Q: What does vdW-DF2 give for Na2In2GeS6 (space group Cc)?
A: The lattice parameter a is 12.615 Å, the b is 7.919 Å, the lattice parameter c is 12.791 Å and the beta is 109.48 degrees.
When Na2In2GeS6 (Cc) is measured, a = 12.165, b = 7.821, c = 12.236 Å (single crystal, 293 K, single-crystal X-ray diffraction, on the paper's own axes).

Q: What does r²SCAN+rVV10 give for TiBe12 (space group I4/mmm)?
A: The lattice parameter a is 7.317 Å and the lattice parameter c is 4.149 Å.
Experiment gives it a = 7.35, c = 4.19 Å (D2b, alternative cell to larger D2a cell).

Q: What does DFT-PBE give for NbSbO₄ (space group #33)?
A: The lattice parameter a is 5.665 Å, the b is 5.044 Å and the lattice parameter c is 11.975 Å.
In the lab, NbSbO4 (Pna21) shows a = 5.557, b = 4.932, c = 11.795 Å (diffraction, on the paper's own axes).

Task: estimate the r²SCAN0 result for alpha-quartz-type GaAsO₄ (space group #152).
Answer: lattice parameter a 5.007 Å and lattice parameter c 11.376 Å
Experiment gives GaAsO4 (P3121) a = 4.986, c = 11.375 Å (α-quartz structure, 173 K, diffraction).

Task: estimate the r²SCAN+D4 result for rocksalt SrSe (space group #225).
Answer: lattice parameter a 6.256 Å
When it is measured, a = 6.24 Å (NaCl type).

Q: What does r²SCANh give for RbSc(SeO₃)₂ (space group #186)?
A: The lattice parameter a is 5.605 Å and the lattice parameter c is 12.269 Å.
When it is measured, a = 5.593, c = 12.233 Å (298 K, diffraction).

Q: What does MS2 give for alpha-GaF₃?
A: The lattice parameter a is 4.977 Å and the lattice parameter c is 13.110 Å.
Experiment gives it a = 5.012, c = 12.99 Å (293 K, diffraction).

Q: What does rVV10 give for EuSe₂ (space group #140)?
A: The lattice parameter a is 6.427 Å and the lattice parameter c is 7.666 Å.
As measured, EuSe2 (I4/mcm) has a = 6.396, c = 7.859 Å (tetragonal, single crystal, 273 K, single-crystal X-ray diffraction).